Calculated properties

With DFT-HSE06, we obtain for tetragonal Cs2SeI4 [I4/mmm] a density ρ of 3.732 g cm⁻³, a mean NN distance of 3.146 angstrom, a unit-cell parameter a of 8.536 angstrom, a unit-cell parameter c of 10.41 angstrom and an average distance from the Se site to its 4 nearest neighbors of 2.809 angstrom. Calculations on InSiO3 [P-31m] with DFT-r2SCAN yield a density ρ of 4.696 g cm⁻³, a mean NN distance of 1.763 angstrom, a unit-cell parameter a of 5.198 angstrom, a unit-cell parameter c of 5.769 angstrom and an avg. distance from Si to its 3 NNs of 1.661 angstrom. With DFT-PBEsol, we obtain for gamma2′-AuCd a density ρ of 14.12 g cm⁻³, a mean NN distance of 2.893 angstrom, a unit-cell parameter a of 4.755 angstrom and an average distance from the Cd site to its 12 nearest neighbors of 2.961 angstrom. Experimentally, it has a = 4.766, b = 3.151, c = 4.859 Å (on the paper's own axes). Experimentally, AuCd (trigonal, P31m) has a density of 14.02 g/cm³ (298 K, X-ray density, X-ray diffraction). With DFT-r2SCAN, we obtain for TaPbP [P4/nmm] a density ρ of 11.44 g cm⁻³, a mean NN distance of 2.606 angstrom, a unit-cell parameter a of 3.890 angstrom, a unit-cell parameter c of 8.043 angstrom and an average distance from the Pb site to its 8 nearest neighbors of 2.919 angstrom. Calculations on Cd2SO [Cm] with DFT-PBEsol yield a density ρ of 5.706 g cm⁻³, a mean NN distance of 2.286 angstrom, a unit-cell parameter a of 13.77 angstrom, a lattice constant b of 3.936 angstrom, a unit-cell parameter c of 6.605 angstrom and a conventional unit-cell parameter β of 117.5 °. Calculations on monoclinic Ag-Au-Al compound AgAu3Al [Cm] with DFT-PBEsol yield a density ρ of 14.61 g cm⁻³, a mean NN distance of 2.727 angstrom, a unit-cell parameter a of 9.208 angstrom, a lattice constant b of 3.787 angstrom, a unit-cell parameter c of 6.510 angstrom and a conventional unit-cell parameter β of 133.4 °. Calculations on cubic potassium lead iridium hydride KPbIrH6 [F-43m] with DFT-HSE06 yield a density ρ of 6.439 g cm⁻³, a mean NN distance of 1.910 angstrom, a unit-cell parameter a of 7.712 angstrom and an average distance from the K site to its 12 nearest neighbors of 2.738 angstrom. Calculations on hexagonal strontium platinum copper arsenide Sr2PtCuAs2 [P-6m2] with DFT-r2SCAN yield a density ρ of 6.993 g cm⁻³, a mean NN distance of 2.736 angstrom, a unit-cell parameter a of 4.248 angstrom, a unit-cell parameter c of 8.871 angstrom and an average distance from the Pt site to its 3 nearest neighbors of 2.452 angstrom.